Task: estimate the PBEsol result for SrZrO3 (Pnma).
Answer: mean atomic volume 13.7 Å3/atom
Measurements on it find a volume of 13.79 Å³/atom (diffraction).

Q: What does PBE give for InBAsBi (R3m)?
A: The mean atomic volume is 25.4 Å3/atom.

Q: What does PBE give for Si₆Ta₂Ti (#21)?
A: The mean atomic volume is 14.5 Å3/atom.

Q: What does PET-OMat-S (machine-learned potential) give for CuNi (#129)?
A: The mean atomic volume is 11.2 Å3/atom.

Task: estimate the PBEsol result for Heusler AgAuZn₂.
Answer: mean atomic volume 15.2 Å3/atom
In the lab, it shows a volume of 15.60 Å³/atom (diffraction).

Task: estimate the MACE-MPA-0 (machine-learned potential) result for D1a Ni₄W.
Answer: mean atomic volume 11.8 Å3/atom
As measured, Ni4W (I4/m) has a volume of 11.67 Å³/atom (diffraction).

Task: estimate the PET-MAD-S 1.6+D3(BJ) (machine-learned potential) result for CsLiO₄Te (#82).
Answer: mean atomic volume 20.1 Å3/atom

Task: estimate the EAM (force field) result for elemental silver (#166).
Answer: mean atomic volume 17.2 Å3/atom
In the lab, Ag (Fm-3m) shows a volume of 17.06 Å³/atom (diffraction).

Q: What does SevenNet-0 (machine-learned potential) give for Hf2CN (P4/mmm)?
A: The mean atomic volume is 12.1 Å3/atom.

Task: estimate the PBEsol+D3 result for ordered In₀.₇₅Ga₀.₂₅P (#215).
Answer: mean atomic volume 23.6 Å3/atom

Task: estimate the PBEsol result for As₂BeSi (#160).
Answer: mean atomic volume 18.9 Å3/atom

Q: What does PBEsol give for F₆TiTl₂ (#164)?
A: The mean atomic volume is 16.0 Å3/atom.

Q: What does PET-OMat-S (machine-learned potential) give for Co₂MoSi₂V (#115)?
A: The mean atomic volume is 13.7 Å3/atom.

Task: estimate the r2SCAN result for Al₂As₃Ga (#156).
Answer: mean atomic volume 22.8 Å3/atom

Q: What does PBEsol give for GaN₄ScY₂ (#6)?
A: The mean atomic volume is 14.9 Å3/atom.

Task: estimate the PBEsol result for CoNi2Si6 (Immm).
Answer: mean atomic volume 12.7 Å3/atom